First-principles data

1. CsNbCl6 in C2/c: r2SCAN+rVV10 bulk over shear modulus 1.74, longitudinal sound speed 2.84 km/s, transverse sound speed 1.62 km/s, mean sound speed 1.80 km/s, Debye temperature 176 K, minimum lattice thermal conductivity 0.37 W/(m K)
2. Ag2Mg3Sc in Pmc21: r2SCAN meta-GGA (remark: metallic, and in good metals electrons carry most of the heat) bulk over shear modulus 2.68, longitudinal sound speed 4.38 km/s, transverse sound speed 2.19 km/s, mean sound speed 2.45 km/s, Debye temperature 268 K, minimum lattice thermal conductivity 0.66 W/(m K)
3. ScLa2SbO7 in Imma: r2SCAN meta-GGA bulk over shear modulus 1.91, longitudinal sound speed 6.84 km/s, transverse sound speed 3.80 km/s, mean sound speed 4.23 km/s, Debye temperature 524 K, minimum lattice thermal conductivity 1.4 W/(m K)
4. Ga16Ru7Sc6 in Fm-3m: r2SCAN meta-GGA (remark: metallic, and in good metals electrons carry most of the heat) bulk over shear modulus 2.17, longitudinal sound speed 5.36 km/s, transverse sound speed 2.86 km/s, mean sound speed 3.20 km/s, Debye temperature 377 K, minimum lattice thermal conductivity 0.97 W/(m K)
5. alpha-quartz-type GaAsO4 in P3121: r2SCAN meta-GGA bulk over shear modulus 1.64, longitudinal sound speed 4.03 km/s, transverse sound speed 2.34 km/s, mean sound speed 2.59 km/s, Debye temperature 322 K, minimum lattice thermal conductivity 0.84 W/(m K)
6. V2ZrF8 in C2/m: r2SCAN+U bulk over shear modulus 2.54, longitudinal sound speed 5.16 km/s, transverse sound speed 2.62 km/s, mean sound speed 2.94 km/s, Debye temperature 370 K, minimum lattice thermal conductivity 1.0 W/(m K)
7. La3Cu3Sb4 in I-43d: r2SCAN meta-GGA bulk over shear modulus 1.51, longitudinal sound speed 4.30 km/s, transverse sound speed 2.55 km/s, mean sound speed 2.83 km/s, Debye temperature 291 K, minimum lattice thermal conductivity 0.63 W/(m K)
8. Zn3Pd2Y in P6/mmm: r2SCAN meta-GGA (remark: metallic, and in good metals electrons carry most of the heat) bulk over shear modulus 2.53, longitudinal sound speed 4.69 km/s, transverse sound speed 2.39 km/s, mean sound speed 2.68 km/s, Debye temperature 311 K, minimum lattice thermal conductivity 0.80 W/(m K)
9. NiTi in P31m: r2SCAN meta-GGA (remark: metallic, and in good metals electrons carry most of the heat) bulk over shear modulus 4.03, longitudinal sound speed 5.71 km/s, transverse sound speed 2.47 km/s, mean sound speed 2.79 km/s, Debye temperature 350 K, minimum lattice thermal conductivity 1.1 W/(m K) [observed: NiTi (P21/m): Debye temperature = 356.5 K (polycrystal, calorimetric, relaxation calorimetry)]
10. Ga2FeY6 in P-62m: r2SCAN meta-GGA (remark: metallic, and in good metals electrons carry most of the heat) bulk over shear modulus 2.07, longitudinal sound speed 4.24 km/s, transverse sound speed 2.30 km/s, mean sound speed 2.56 km/s, Debye temperature 258 K, minimum lattice thermal conductivity 0.56 W/(m K)
11. LaFe3B4O12 in R32: r2SCAN+U bulk over shear modulus 3.23, longitudinal sound speed 7.51 km/s, transverse sound speed 3.52 km/s, mean sound speed 3.96 km/s, Debye temperature 542 K, minimum lattice thermal conductivity 1.7 W/(m K)
12. Sc4IrPd2 in R-3m: r2SCAN meta-GGA (remark: metallic, and in good metals electrons carry most of the heat) bulk over shear modulus 2.17, longitudinal sound speed 4.86 km/s, transverse sound speed 2.59 km/s, mean sound speed 2.90 km/s, Debye temperature 321 K, minimum lattice thermal conductivity 0.77 W/(m K)